First-principles data

FeSi-type RuSi (space group P213)
functional: LDA
theoretical band gap: 0.22 eV
experiment: band gap = 0.26 eV (electrical transport)